Formula & Space group & Case & experiment & Theory & Remark & Result \\
\hline
ScIr3Al2 & P4/mmm & - & - & DFT (r2SCAN) & - & density of states within about 0.2 eV of the Fermi level 0.267 states/eV per atom; Drude plasma energy (in the basal plane) 3.884 eV; Drude plasma energy (along c) 3.248 eV; resistivity times mean free path, ρλ (mean over directions) 26.16 10⁻¹⁶ Ω m²; resistivity times mean free path, ρλ (in the basal plane) 29.65 10⁻¹⁶ Ω m²; resistivity times mean free path, ρλ (along c) 21.17 10⁻¹⁶ Ω m² \\
Ir8 Mn1 & I4/mmm & - & - & DFT (r2SCAN) & - & magnetic moment 0.1 μB per atom \\
Cs2CoCl4F2 & I4/mmm & - & - & DFT (r2SCAN) & doubtful: the cell and its end members may not have kept one structure & energy of mixing from Cs2CoF6 and Cs2CoCl6 in the Fm-3m structure 32.13 meV/atom \\
ordered TiW₀.₅Mo₀.₅SSe₃ & Pmm2 & -1% biaxial strain in the (010) plane & - & HSE06+D3(BJ) & - & density of states within about 0.4 eV of the Fermi level 0.281 states/eV per atom; energy relative to the unstrained cell 2.809 meV/atom; mean in-plane stress, positive in tension -2.383 GPa \\
Fe1 Ge3 Rh4 & P4/mmm & - & - & HSEsol & - & volume 13 Å³ per atom \\
ordered Ga₀.₁₂₅Al₀.₈₇₅P & P3m1 & - & - & DFT (PBEsol) & - & lowest optical phonon at the zone centre (negative if imaginary) 44.10 cm⁻¹; mean electronic relative permittivity 8.649; mean lattice thermal conductivity at 300 K 45.10 W/(m K); lattice thermal conductivity across the c axis at 300 K 53.05 W/(m K); lattice thermal conductivity along the c axis at 300 K 29.20 W/(m K); mean lattice thermal conductivity at 300 K with a single isotope of each element 45.51 W/(m K) \\
As1 B4 P1 Sb2 & R3m & -0.5% uniaxial strain along [11-20] & - & DFT (PBEsol) & - & energy relative to the unstrained cell 0.300 meV/atom; uniaxial stress, positive in tension -1.276 GPa \\
Pt1 S6 Sn1 Ti1 & R3 & -1.2% biaxial strain in the (0001) plane & - & rVV10 & - & energy relative to the unstrained cell 2.541 meV/atom; mean in-plane stress, positive in tension -1.602 GPa \\
P1 Sr1 Y2 & R-3m & on the lattice of CaY2P & - & DFT (PBEsol) & - & resistivity from phonons at 300 K (in the basal plane) 52.80 μΩ cm; resistivity from phonons at 300 K (along c) 101.4 μΩ cm; electron-phonon coupling constant λ 0.325; electrons' mean free path at 300 K 4.130 nm \\
Cd2 Se5 Sn2 Zn1 & R3m & - & - & hybrid DFT (HSE06) & - & calculated smallest direct gap 1.102 eV \\
CdAs2 & I4122 & - & formation enthalpy -17.5 kJ/mol (tetragonal, 298 K) & PET-MAD-S 1.6 (machine-learned potential) & - & formation energy -0.1 eV per atom \\
Cl4 Li1 Y1 & C2/m & - & - & HSE06+D3 & - & mean distance from the Cl site to its 3 nearest neighbours 2.630 Å \\
Ag1 Mo1 Pt2 & P4/mmm & - & - & optB88-vdW & doubtful: it includes the strain energy of another functional's geometry & formation energy -0.2 eV per atom \\
molybdenum digermanide & P6₂22 & - & MoGe2 (Pnma): volume 15.65 Å³/atom (diffraction) & DFT (PBEsol) & - & volume 15 Å³ per atom \\
MgHg3S3Te & Pmn21 & on the lattice of CdHg3S3Te & - & DFT (r2SCAN) & - & mean distance to the nearest neighbour 2.564 Å; mean distance from the Mg site to its 4 nearest neighbours 2.566 Å \\
As1 Ba1 H1 Hg1 & P4/nmm & -0.5% biaxial strain in the (001) plane & - & HSE03 & doubtful: it relaxed to a cell whose proportions differ from the given one's by over 8% & calculated band gap 0.0 eV \\
titanium diselenide & Pbcn & - & TiSe2 (1T, normal state (1x1x1), P-3m1): band gap 0.08 eV (300 K, ARPES) & PBEsol+DMFT & - & calculated band gap 0.3 eV \\
Al2 Mg1 S1 Se1 Te2 & P1 & - & - & DFT (PBEsol) & - & lowest optical phonon at the zone centre (negative if imaginary) 60.66 cm⁻¹; mean electronic relative permittivity 6.388; long-wavelength refractive index (mean over directions) 2.527 \\
SrSc2O4 & Ama2 & +1% biaxial strain in the (010) plane & - & DFT (LDA) & - & calculated smallest direct gap 3.557 eV \\
Al2 B6 N5 P3 & P3m1 & -4.5% biaxial strain in the (0001) plane & - & DFT (PBEsol) & - & volume 9 Å³ per atom \\
chalcopyrite-type zinc germanium phosphide & - & - & highest zone-centre phonon 399 cm⁻¹ (optical phonon spectroscopy) & DFT (PBEsol) & without LO-TO splitting & highest zone-center phonon 388 cm⁻¹ \\
Ag1 Cl6 Na1 & R-3 & - & - & DFT (r2SCAN) & - & density 2.878 g/cm³; mean distance to the nearest neighbour 2.435 Å; lattice constant a 6.168 Å; lattice constant c 18.05 Å; mean distance from the Cl site to its first shell of neighbours 2.368 Å \\
Pd1 Pt1 & I4₁/amd & - & - & DFT (r2SCAN) & - & phonon-limited resistivity at 300 K 16 μΩ cm \\
C4 Cd1 N8 Sr3 & R-3m & - & - & DFT (r2SCAN) & doubtful & electron effective mass 0.65 electron masses \\